Within DFT-r2SCAN, Rb2Al2H3 (C2/m, #12) is found to have a density of 2.13 g/cm³ and a cohesive energy of 2.40 eV/atom.

Within DFT-r2SCAN, defect chalcopyrite MnGa2S4 is found to have a computed band gap of 2.53 eV. In the lab, it shows a band gap of 3.47 eV (single crystal, in the basal plane, spectroscopic ellipsometry).

Na3NiMn2O6 (C2, #5) was studied in DFT-PBE, where its computed least direct gap equals 0.61 eV.

Be2MnO3 (Imm2) was studied in DFT-r2SCAN, where its formation energy equals -2.54 eV per atom.

Within DFT-PBE, orthorhombic CaMoO3 is found to have a density of 5.09 g/cm³, an energy above competing phases of 78 meV/atom, a cohesive energy of 5.87 eV/atom and a states at Fermi level of 0.47 per eV per atom. As measured, it has a density of 5.171 g/cm³ (perovskite type, X-ray cell volume).

Within DFT-r2SCAN, NaW2O6 (P-4m2, #115) is found to have a largest atomic moment of 0.35 μB, a magnetisation of 0.09 T, a size of the spin polarisation at Fermi level of 98 % and a lead of parallel spins over the best other order of 56 meV per magnetic atom.

Within r²SCAN+U, MnV2O5 (P1, #1) is found to have a density of 4.70 g/cm³ and an energy above competing phases of 20 meV/atom.

Within DFT-r2SCAN, Hf3Zr3N (R3, #146) is found to have a density of 9.72 g/cm³, an energy above competing phases of 15 meV/atom, a cohesive energy of 6.45 eV/atom and a states at Fermi level of 0.76 per eV per atom.

epsilon-FeO(OH) (Pmn2_1, #31) (share: 12) was studied in HSE06 with 12% exact exchange, where its band gap by HSE06 with 12% exact exchange equals 1.73 eV.

Cs2Na2IrO4 (C2/m, #12) was studied in DFT-r2SCAN, where its computed least direct gap equals 0.89 eV.

CaBr4 (R-3m, #166) was studied in r²SCAN+rVV10, where its formation energy equals -1.31 eV per atom.

LaMn3V4O12 (Im-3) was studied in DFT-r2SCAN, where its density equals 5.61 g/cm³, its energy above competing phases equals 9 meV/atom, its cohesive energy equals 5.96 eV/atom and its states at Fermi level equals 0.46 per eV per atom.